Crystal  Space group  Case  Method  Remark  Volume [Å³/atom]  experiment
Sr2Sn4SbAs3  Cm  -  DFT (PBEsol)  -  28.2  -
ordered Cd0.2Hg0.8Se0.6Te0.4  Imm2, #44  (001) plane strained biaxially by -0.8%  PET-OMat-S (machine-learned potential)  -  32.9  -
InGeCrF6  P3, #143  -  rVV10  -  16.4  -
TaP (tantalum phosphide)  I41md, #109  (001) plane strained biaxially by +0.8%  MACE-MPA-0 (machine-learned potential)  -  15.6  -
ordered GaP0.5As0.5  Pmc21, #26  -  PET-OMat-S (machine-learned potential)  -  22.3  -
Cu2HgSiSe4  I-42m  -  HISS+SOC  -  22.4  -
InSbSe3  Cmc21, #36  +3% strain applied along the [100] axis  MACE-MPA-0+D3(BJ) (machine-learned potential)  -  26.3  -
AlZnSiN3  P21, #4  -  DFT (PBEsol)  -  10.4  -
CdSc2O (cadmium scandium oxide)  R3m, #160  -  DFT-LDA  -  15.6  -
ordered MgTe0.75S0.25  P-43m, #215  -  AM05  -  30.7  -
3C-SiC  F-43m  +1% biaxial strain in the (110) plane  PBEsol+D3  -  10.6  unstrained SiC (F-43m): volume = 10.35 Å³/atom (diffraction)
Mo2Ge3  I4/mmm  -  r²SCAN+SOC  -  15.1  -
ordered Ba0.5Sr0.5WO4  I-4m2, #119  -  WC  -  18.0  -
La3InO (lanthanum indium oxide)  P4/mmm, #123  -  vdW-DF-cx  -  25.4  -
LaVO4 (lanthanum vanadium oxide)  I41/a, #88  -  AM05+U  -  13.4  LaVO4 (P21/c): volume = 13.90 Å³/atom (293 K, diffraction)
Al2GaN2As  P3m1  -  PET-OMat-S (machine-learned potential)  -  14.2  -
Te  C2, #5  -  PET-OMAD-S (machine-learned potential)  -  31.8  Te (P3121): volume = 33.94 Å³/atom (diffraction)
PdMn8 intermetallic  I4/mmm, #139  -  r²SCAN+rVV10  -  10.9  -
ZrNbMo intermetallic  P3m1, #156  -  r²SCAN+rVV10  -  18.5  -
ZnTaN2 (zinc tantalum nitride)  I41/amd, #141  -  r2SCAN meta-GGA  -  10.3  -
Al3Co3VNb2Li3  Imm2, #44  -  PET-OMat-S+D3(BJ) (machine-learned potential)  -  12.3  -
NbMn4Pb  F-43m  -  MS-B86bl  doubtful  14.0  -
AlB4N5  I-4m2, #119  -  SG4  -  6.6  -
Cd3Zn4Se7 (cadmium zinc selenide)  R3m, #160  -  DFT-LDA  -  24.2  -
ZrGeO4  Cmmm, #65  -  DFT (PBEsol)  -  11.1  ZrGeO4 (I41/a): volume = 10.41 Å³/atom (diffraction)
Mo6ZnSi (molybdenum zinc silicide)  Pm-3, #200  -  rev-vdW-DF2  -  14.8  -
cubic perovskite NbBaO3  -  -  mBEEF  -  13.8  volume = 13.18 Å³/atom (diffraction)
Li2MgBr4  Cmmm  -  r²SCAN+D3(BJ)-ATM  -  23.1  -
RbLiPtF6  P312  -  HSE06 hybrid DFT  -  16.9  -
SnHgCuNaSe4  I-4, #82  (110) plane strained biaxially by -2.4%  r2SCAN meta-GGA  -  26.7  -
LuSi (lutetium silicide)  Cmcm, #63  -  optB88-vdW  -  20.1  -
TiSn3O8  C222  -  rigid-ion Morse (force field)  -  12.8  -